DFT results

Within GGA-PBEsol, Cd₂C (Fm3̄m) is found to have a bulk modulus of 100 GPa.
B2 AgCd was studied in SCAN, where its bulk modulus equals 94 GPa.
ordered Hg₀.₅Cd₀.₅S₀.₇₅Se₀.₂₅ (P3m1) was studied in Stillinger-Weber (force field), where its bulk modulus equals 63 GPa.
skutterudite FeSb₃ was studied in GGA-PBEsol, where its bulk modulus equals 91 GPa. When it is measured, the bulk modulus is 86 GPa (skutterudite (CoAs3 type), powder, high-pressure XRD).
Within GGA-PBE, Sr₂ScNbO₆ (P4/mmm) is found to have a bulk modulus of 148 GPa.
Within GGA-PBE, NbCo₃ (Pm3̄m) (on the lattice of NbRu3) is found to have a bulk modulus of 76 GPa.
Fe₂PtNi₂ (R3̄m) was studied in EAM (force field), where its bulk modulus equals 159 GPa.
NaTa₃O₈ (Pmmn) was studied in GGA-PBEsol, where its bulk modulus equals 68 GPa.
ordered PbHf₀.₅Zr₀.₅O₃ (P4/mmm) was studied in MACE-MPA-0 (machine-learned potential), where its bulk modulus equals 166 GPa.
ordered Sn₀.₂₅Ge₀.₁₂₅Si₀.₆₂₅ (P4̄2m) was studied in r²SCAN, where its bulk modulus equals 75 GPa.
Ba₂ZrNbO₆ (P4/mmm) was studied in SevenNet-0 (machine-learned potential), where its bulk modulus equals 151 GPa.
Within GGA-PBEsol, rocksalt GeSe is found to have a bulk modulus of 68 GPa. Measurements on GeSe (Pnma) find a bulk modulus of 37.9 GPa.
Within SevenNet-l3i5 (machine-learned potential), ordered PbHf₀.₅Ti₀.₅O₃ (P4/mmm) is found to have a bulk modulus of 169 GPa.
Within GGA-PBE, PbZrO₃ (Pm3̄m) (at 5 GPa) is found to have a bulk modulus of 177 GPa. Experimentally, PbZrO3 (orthorhombic (I), Pbam) has a bulk modulus of 154 GPa (Birch-Murnaghan fit with K' fixed at 4, high-pressure X-ray diffraction).
Within MACE-MPA-0 (machine-learned potential), BaHfS₂ (R3m) is found to have a bulk modulus of 50 GPa.
Sr3ZrTi2O9 (P-3m1) was studied in WC, where its bulk modulus equals 178 GPa.
TlIn₂P₃ (P3m1) was studied in PBE+D3(BJ), where its bulk modulus equals 60 GPa.
Within GGA-PBEsol, rocksalt VC is found to have a bulk modulus of 330 GPa.
zincblende InAs (F4̄3m) was studied in GFN1-xTB (tight binding), where its bulk modulus equals 52 GPa. Experiment gives it a bulk modulus of 58 GPa.
SrMgGe (F-43m) (on the lattice of CaMgGe) was studied in GGA-PBEsol, where its bulk modulus equals 60 GPa.
Mg₆Zn₂CN (P4/mmm) was studied in PET-OMat-S (machine-learned potential), where its bulk modulus equals 68 GPa.
Within MACE-MPA-0 (machine-learned potential), VH (Fm3̄m) (on the lattice of NiH) is found to have a bulk modulus of 367 GPa.
Within SevenNet-0 (machine-learned potential), LiLaGeP₂ (Pmmm) is found to have a bulk modulus of 58 GPa.
MgZnO2 (P3m1) was studied in GGA-PBEsol, where its bulk modulus equals 131 GPa.
Within PET-OMat-S+D3(BJ) (machine-learned potential), ordered In₀.₂₅Ga₀.₇₅S (P3m1) is found to have a bulk modulus of 33 GPa.
Within SevenNet-l3i5 (machine-learned potential), TaMoN (P3m1) is found to have a bulk modulus of 272 GPa.
Sc₃AlSi (Pm3̄m) was studied in GGA-PBE, where its bulk modulus equals 62 GPa.
Within LDA, HO (P4₁2₁2) is found to have a bulk modulus of 47 GPa. In experiments on it, the bulk modulus is 13.6 GPa (solid).
Within LDA, Au₃Sn (Pm3̄m) is found to have a bulk modulus of 148 GPa.
Within PET-OMat-S (machine-learned potential), Sn6S3Se2Te (P2/m) is found to have a bulk modulus of 49 GPa.
Within SevenNet-0 (machine-learned potential), ordered In₀.₅GaAl₀.₅O₃ (R3) is found to have a bulk modulus of 182 GPa.
Co₃Fe (Pm3̄m) was studied in GGA-PBE, where its bulk modulus equals 202 GPa.